LiCrRu2 in Fm-3m, No. 225, +1% biaxial strain in the (001) plane by r2SCAN (remark: without LO-TO splitting) => highest Γ-point phonon frequency 514 cm-1
Cu2O in R-3m, No. 166, +2.4% uniaxial strain along [1-100], other dimensions held by PBEsol (remark: without LO-TO splitting) => highest Γ-point phonon frequency 645 cm-1 [lab value: unstrained Cu2O (cuprite, Pn-3m): highest zone-centre phonon 605 cm⁻¹ (single crystal, infrared reflectance with Kramers-Kronig transformation)]
SnZr2O6 in C2, No. 5 by rigid-ion Morse (force field) (remark: doubtful; without LO-TO splitting) => highest Γ-point phonon frequency 1003 cm-1
Cd2Zn4S3Te3 in Cm by MACE-MPA-0 (machine-learned potential) (remark: without LO-TO splitting) => highest Γ-point phonon frequency 268 cm-1
Sb2S3 in R-3m, No. 166, +2.4% biaxial strain in the (0001) plane by PBE+D3(BJ) (remark: without LO-TO splitting) => highest Γ-point phonon frequency 272 cm-1
NaLiClBr in R3m, at 1.5 GPa by PBE (remark: without LO-TO splitting) => highest Γ-point phonon frequency 304 cm-1
NbN in Fm-3m by r2SCAN+rVV10 (remark: without LO-TO splitting) => highest Γ-point phonon frequency 390 cm-1
Pd6TlBBi in P-6, No. 174 by SevenNet-l3i5 (machine-learned potential) (remark: without LO-TO splitting) => highest Γ-point phonon frequency 399 cm-1
Co3Ru2Si10 in I4/mmm, No. 139 by PET-OMat-S (machine-learned potential) (remark: without LO-TO splitting) => highest Γ-point phonon frequency 366 cm-1
hexagonal close-packed Cd by PET-OMat-S (machine-learned potential) (remark: doubtful: it relaxed to a cell whose proportions differ from the given one's by over 8%; without LO-TO splitting) => highest Γ-point phonon frequency 101 cm-1
CdSc2O4 in Fd-3m, No. 227, on the lattice of CdIn2O4 by PBE (remark: without LO-TO splitting) => highest Γ-point phonon frequency 541 cm-1
NbNiSi in F-43m, No. 216, at 4.5 GPa by PET-OMAD-S (machine-learned potential) (remark: without LO-TO splitting) => highest Γ-point phonon frequency 315 cm-1
trigonal Te in P3121, +1.5% biaxial strain in the (11-20) plane by PBEsol+D3(BJ) (remark: without LO-TO splitting) => highest Γ-point phonon frequency 127 cm-1 [lab value: unstrained Te (P3221): highest zone-centre phonon 142 cm⁻¹ (Raman)]
Co5Pt2Cu in P3m1, No. 156 by EAM (force field) (remark: without LO-TO splitting) => highest Γ-point phonon frequency 311 cm-1
Li4NaF5 in R-3m, No. 166 by PET-MAD-S 1.6 (machine-learned potential) (remark: without LO-TO splitting) => highest Γ-point phonon frequency 613 cm-1
Hf2GeSiO8 in I-4 by SevenNet-l3i5 (machine-learned potential) (remark: without LO-TO splitting) => highest Γ-point phonon frequency 813 cm-1